First-principles data

Task: estimate the PBE result for NbV4Pd4P4 in I4/m.
Answer: cell volume per atom 14 A^3/atom

Q: What does PET-OMat-S (machine-learned potential) give for trigonal AgAl3Cu in P3m1, No. 156 (biaxially strained by -1.6% in the (0001) plane)?
A: The cell volume per atom is 16 A^3/atom.

Q: What does PBE give for CuO in P42/mmc (-3% biaxial strain in the (001) plane) (remark: doubtful)?
A: The out-of-plane strain normal to (001) is 2.478 %.

Task: estimate the PET-MAD-S 1.6 (machine-learned potential) result for PbF2 in Fm-3m (started as fluorite).
Answer: cell volume per atom 17 A^3/atom
Experimentally, it has a volume of 18.02 Å³/atom (diffraction).

Q: What does PBE give for open-framework Si (Si24) (biaxially strained by -1.5% in the (100) plane)?
A: The reciprocal of the direction-averaged inverse hole effective mass is 0.300 m₀, the E_strained − E_unstrained is 6.063 meV/atom and the average of the two in-plane principal stresses (tension taken as positive) is -2.981 GPa.
In the lab, unstrained Si (diamond, Fd-3m) shows a hole mass of 0.52 m_e (300 K).

Q: What does PBEsol give for HfO2 in P42/nmc (-1% biaxial strain in the (001) plane)?
A: The out-of-plane strain normal to (001) is 0.448 %.

Q: What does WC give for Bi2TaNb3Ge4Sb2 in I4mm?
A: The D(E) averaged from about 0.4 eV below to about 0.4 eV above EF is 0.318 states/eV per atom.

Task: estimate the GW (G₀W₀@PBE) result for cubic O3PbTi.
Answer: calculated min. direct gap 2.835 eV